{"formula": "monoclinic In2Li2Se6Si", "sg": "#9", "xc": "rev-vdW-DF2", "lattice constant a [Å]": 12.722, "b lattice parameter [Å]": 7.367, "length of lattice vector c [Å]": 12.678, "β angle [°]": 110.09, "observed": "a = 12.621, b = 7.379, c = 12.58 Å (single crystal, 296 K, single-crystal diffraction, on the paper's own axes)"}